Computed values

At the optB88-vdW level, NbCr₂TiO₈ (Cmmm, #65) shows a net magnetization of 0.42 μB per atom.

At the r²SCAN level, Co₂Ta (I4/mmm, #139) (under 9 GPa pressure) shows a net magnetization of 0.95 μB per atom.

In the lab, Mn3MgLi2O8 (P4332) shows a net moment of 0.643 μB/atom (roughly, at 1.8 K, by magnetisation measurements, on a polycrystal). According to r²SCAN, Mn₃MgLi₂O₈ (R3̄m, #166) has a net magnetization of 0.64 μB per atom.

At the r²SCAN level, FeNdS₃ (Pm3̄m, #221) shows a net magnetization of 1.35 μB per atom.

At the rev-vdW-DF2 level, 1T-CrSe₂ ((0001) biaxial strain, ε∥ = +3%, ε⊥ = 0) shows a net magnetization of 0.75 μB per atom.

At the LDA level, Ge₂V₂Te₅ (P3̄m1, #164) shows a net magnetization of 0.45 μB per atom.

At the PW91 level, SmO (F4̄3m, #216) (under 12 GPa pressure) shows a net magnetization of 2.99 μB per atom.

According to r²SCAN, Mn₂Ti₂SrO₉ (Pmmn, #59) has a net magnetization of 0.43 μB per atom.

At the LDA level, Mn₂La₂O₃Se₂ (I4/mmm, #139) (uniaxially strained by -3% along [100], zero transverse strain) shows a net magnetization of 0.00 μB per atom.

According to PBEsol, α-VSr₂O₄ (I4/mmm, #139) ((110) biaxial strain, ε = -1.5%) has a net magnetization of 0.12 μB per atom.

At the PBE level, FeCoGeSi (P21) shows a net magnetization of 0.26 μB per atom.

According to PBE, a sheet of ScVTe10 (-1.6% biaxial strain in its plane) has a net magnetization of 0.06 μB per atom.

According to LDA, WMnP₂ (P6̄m2, #187) (under 3 GPa pressure) has a net magnetization of 0.00 μB per atom.

According to PBE+U, Cd₈Ir₄Gd₃ (Fm3̄m, #225) has a net magnetization of 1.48 μB per atom.

At the PBE+U level, Cr₂CdP₂O₁₀ (Fddd, #70) shows a net magnetization of 0.27 μB per atom.

According to HSEsol, a free-standing 2D crystal of VHfSe₄ has a net magnetization of 0.20 μB per atom.